Within PET-OMAD-S (machine-learned potential), In4GaN2As3 (Cm) is found to have an atomic volume of 21 Å³/atom. the magnesium cadmium oxide MgCd3O4 (Cmmm) (Imma site ordering) was studied in r2SCAN+D4, where its atomic volume equals 12 Å³/atom. the barium ruthenium zinc nitride Ba2RuZnN (P4/mmm) was studied in hybrid DFT (HSE06), where its atomic volume equals 25 Å³/atom. Ga2InPAs2 (P3m1) (-1.5% isotropic strain within the (0001) plane) was studied in hybrid DFT (HSE06), where its atomic volume equals 23 Å³/atom. Within DFT (PBEsol), Ru3Rh4Co intermetallic (Amm2) is found to have an atomic volume of 13 Å³/atom. Within DFT (LDA), the lead magnesium chloride PbMg2Cl6 (P-31m) is found to have an atomic volume of 24 Å³/atom. iron(II) sulfide (P-6m2) (P = 12 GPa) was studied in MS1 (remark: not the ground state; doubtful), where its atomic volume equals 13 Å³/atom. Experiment gives FeS (P-62c) at ambient pressure a volume of 15.10 Å³/atom (diffraction). Within HSEsol, Sb3S4 (P63/m) is found to have an atomic volume of 24 Å³/atom. Within hybrid DFT (HSE06), NbAg7 intermetallic (Fm-3m) is found to have an atomic volume of 18 Å³/atom. Within PET-OMat-S (machine-learned potential), Pd3Al intermetallic (Fm-3m) is found to have an atomic volume of 15 Å³/atom. rhombohedral lanthanum chromite (+3% isotropic strain within the (10-10) plane) was studied in CHGNet 0.3.0 (machine-learned potential), where its atomic volume equals 13 Å³/atom. In experiments on unstrained LaCrO3 (R-3c), the volume is 11.79 Å³/atom (diffraction). Within DFT (PBEsol), the sodium silver arsenide Na3Ag3As2 (R-3m) (+3.6% uniaxial strain parallel to [1-100]) is found to have an atomic volume of 23 Å³/atom. Within DFT (r2SCAN), Ag2Cu3Al5 intermetallic (Cm) (-2.4% isotropic strain within the (100) plane) is found to have an atomic volume of 15 Å³/atom. Sc2Bi2Sb2S9 (Cm) was studied in r2SCAN+D3(BJ), where its atomic volume equals 24 Å³/atom. Within DFT (PBEsol), RuFeCoGa intermetallic (P-42m) is found to have an atomic volume of 12 Å³/atom. Within hybrid DFT (HSE06), TaVSi2As2 (P4mm) (+3.6% isotropic strain within the (110) plane) is found to have an atomic volume of 16 Å³/atom.